DFT-HSE06 gives Mo substituting for V in Sc2VRh5B2 [P4/mbm] (1 in 4) a density of electronic states g(E) within roughly 0.4 eV on either side of the Fermi level of 0.194 states/eV per atom, a spin polarization around the Fermi energy of 10.93 %, a total spin moment ms of the cell of 7.406 μ_B and a maximum local spin moment of 1.804 μ_B. DFT-r2SCAN gives S_Se (site 1 of 2) in Y4AsSe3 [Cmmm] (1-in-12 replacement) a density of electronic states g(E) within roughly 0.4 eV on either side of the Fermi level of 0.401 states/eV per atom. DFT-PBEsol predicts that triclinic copper(II) tungstate (remark: not the ground state) has a density of electronic states g(E) within roughly 0.4 eV on either side of the Fermi level of 0.209 states/eV per atom, a spin polarization around the Fermi energy of -23.91 % and a maximum local spin moment of 0.607 μ_B. Experimentally, it has an ordered moment of 0.67 μB (triclinic cuproscheelite, for Cu). DFT-PBEsol predicts that Zr3RuLiZn [I4/mmm] has a density of electronic states g(E) within roughly 0.4 eV on either side of the Fermi level of 0.747 states/eV per atom, an arithmetic mean of the Voigt and Reuss shear moduli of 48.95 GPa, a polycrystalline Young's modulus (Hill) of 128.6 GPa, a Γ-point frequency of the computational cell's topmost phonon branch of 408.4 cm^-1, an enthalpy of mixing ΔH_mix from the P4/mmm end members Zr3RuZn2 and Zr3RuLi2 of -39.62 meV per atom and a polycrystalline Poisson's ratio ν (Hill average) of 0.313. DFT-HSE06 predicts that Si (elemental silicon) [C2/m] has a theoretical widest DOS gap near the Fermi level EF of 1.190 eV and a theoretical energy separation between the highest filled and lowest empty states of 1.190 eV. When Si (diamond cubic, Fd-3m) is measured, the band gap is 1.12 eV (300 K, absorptance spectroscopy with Tauc analysis). DFT-PBEsol predicts that BaSrTe2 [R3m] has a theoretical widest DOS gap near the Fermi level EF of 1.579 eV and a theoretical energy separation between the highest filled and lowest empty states of 1.579 eV. r²SCAN+D3(BJ)-ATM predicts that N_O (next to 2 Al and 1 Ru) in RuAlO4 [P2_1/c] (1-in-24 replacement) (remark: doubtful: the cells may be in different spin or electronic states, so their differences needn't come from the stated change) has a density of electronic states g(E) within roughly 0.4 eV on either side of the Fermi level of 0.248 states/eV per atom, a spin polarization around the Fermi energy of 18.11 %, a total spin moment ms of the cell of 14.59 μ_B and a maximum local spin moment of 1.649 μ_B. DFT (LDA) gives Bi substituting for Ge in Ge2SnTe4 [P-1] (1 in 10) (remark: doubtful: it includes the strain energy of another functional's geometry) an energy of substitution of -0.12 eV. DFT-r2SCAN gives La_Sr (5-fold site) in Sr5InGa5 [P-6m2] (1-in-15 replacement) an energy of substitution of -0.52 eV. DFT-PBEsol gives Ti2TaNi [P4/mmm] (remark: doubtful: it relaxed to a cell whose proportions differ from the given one's by over 8%) an elastic stiffness c13 of 161.2 GPa, an elastic stiffness c33 of 157.8 GPa, an elastic stiffness c44 of 81.54 GPa, a polycrystalline Poisson's ratio ν (Hill average) of 0.398, a longitudinal sound speed in the polycrystalline material of 4.763 km/s and a transverse wave speed cT in a polycrystalline solid of 1.960 km/s. DFT-r2SCAN gives Y2Pt3Cu(10-10) surface [P6_3/mmc] (film thickness 4.7 Å) a nearest-neighbor distance averaged over all atoms of 2.715 Å, an extent of the slab's atomic coordinates along the surface normal of 3.617 Å and a smallest interatomic separation of 2.552 Å. HISS predicts that N_i^{0} in TiNb3C3 [R3m] (cell size N_atoms = 28) has a density of electronic states g(E) within roughly 0.4 eV on either side of the Fermi level of 0.236 states/eV per atom. BEEF-vdW predicts that Pb_Mn in MnCo2Sn [Fm-3m] (1-in-8 replacement) has a density of electronic states g(E) within roughly 0.4 eV on either side of the Fermi level of 0.414 states/eV per atom, a spin polarization around the Fermi energy of 42.08 %, a total spin moment ms of the cell of 37.18 μ_B and a maximum local spin moment of 3.261 μ_B. DFT-HSE06 gives Ni2Cu(001) surface [C2/c] (film thickness 10.1 Å) (remark: doubtful: the cells may be in different spin or electronic states, so their differences needn't come from the stated change) a magnetic moment of 0.58 μ_B/atom. revTPSS gives V_Ag^{0} (site 1 of 2) in MgAg2MnO4 [P2/m] (cell size N_atoms = 32) a total spin moment ms of the cell of 11 μ_B and a maximum local spin moment of 2.796 μ_B. HISS gives Br_Se in RbNa2TaSe4 [I-42m] (1-in-16 replacement) a theoretical widest DOS gap near the Fermi level EF of 1.604 eV, a theoretical energy separation between the highest filled and lowest empty states of 1.552 eV and a maximum local spin moment of 0.582 μ_B. DFT-r2SCAN gives Ir_Si in 1T-silicon ditelluride (1-in-9 replacement) a density of electronic states g(E) within roughly 0.4 eV on either side of the Fermi level of 0.352 states/eV per atom. DFT-PBEsol predicts that Co substituting for Mn in MnGa12 [Im-3] (1 in 4) (remark: doubtful) has a density of electronic states g(E) within roughly 0.4 eV on either side of the Fermi level of 0.351 states/eV per atom and a spin polarization around the Fermi energy of 4.73 %. DFT-PBEsol gives v_Hf^{0} (next to 12 Fe, 1 Hf and 3 V) in Hf3VFe8 [R3m] (cell size N_atoms = 36) (remark: doubtful) a density of electronic states g(E) within roughly 0.4 eV on either side of the Fermi level of 1.005 states/eV per atom, a spin polarization around the Fermi energy of -7.28 %, a total spin moment ms of the cell of 32.48 μ_B and a maximum local spin moment of 1.769 μ_B. DFT-r2SCAN predicts that N_O (site 6 of 6) in Sr2H3B5O11 [C2] (1-in-22 replacement) has an energy of substitution of 5.10 eV. vdW-DF-cx predicts that Ni3CuAl2(110) surface [P4/mmm] (film thickness 8.2 Å) (remark: doubtful: it includes the strain energy of another functional's geometry) has a γ_surf of 1.96 J m⁻². DFT-PBEsol gives Y2Cr2C3(010) surface [C2/m] (film thickness 6.7 Å) a γ_surf of 2.35 J m⁻². DFT-r2SCAN predicts that IrGaAl4(010) surface [I4_1/amd] (film thickness 6.3 Å) has a nearest-neighbor distance averaged over all atoms of 2.484 Å, an extent of the slab's atomic coordinates along the surface normal of 4.672 Å and a smallest interatomic separation of 2.447 Å. DFT-PBEsol predicts that WPt2Si3 [Pmc2_1] has a density of electronic states g(E) within roughly 0.4 eV on either side of the Fermi level of 0.210 states/eV per atom. DFT (LDA) gives Fe substituting for B (6-fold site) in alpha-B [R-3m] (1 in 48) a total spin moment ms of the cell of 0.998 μ_B and a maximum local spin moment of 0.591 μ_B. vdW-DF3-opt1 predicts that Sb substituting for Nb in Rb2NbCl6 [Fm-3m] (1 in 4) (remark: doubtful: the average over energy may be far from the value at the Fermi level itself, and can even change the other way) has a density of electronic states g(E) within roughly 0.4 eV on either side of the Fermi level of 0.597 states/eV per atom. DFT-HSE06 predicts that In_Ge in La4GeAs2 [I-42d] (1-in-4 replacement) has a density of electronic states g(E) within roughly 0.4 eV on either side of the Fermi level of 0.668 states/eV per atom. r²SCAN+D4 predicts that the (11-20) surface of Ga2AlBAs4 [R3m] (7.7 Å film) has an electron affinity (EA) of 4.14 eV. DFT-HSE06 predicts that Sn2NiF6(10-10) surface [P-3] (film thickness 15.2 Å) has an electron affinity (EA) of 2.66 eV. DFT-r2SCAN gives V_Nb^{0} (site 3 of 3) in TiNb5Mo6 [Immm] (cell size N_atoms = 24) a density of electronic states g(E) within roughly 0.4 eV on either side of the Fermi level of 0.935 states/eV per atom. DFT-r2SCAN gives a film, in (10-10) orientation, of MgSc2B6 (approximately 14 Å in thickness, {11-20}-oriented in the parent hexagonal frame, yttrium in place of the outermost scandium) a density of electronic states g(E) within roughly 0.2 eV on either side of the Fermi level of 0.212 states/eV per atom. HISS predicts that NbCoB2(010) surface [Pnma] (film thickness 7.9 Å) has a density of electronic states g(E) within roughly 0.2 eV on either side of the Fermi level of 0.268 states/eV per atom.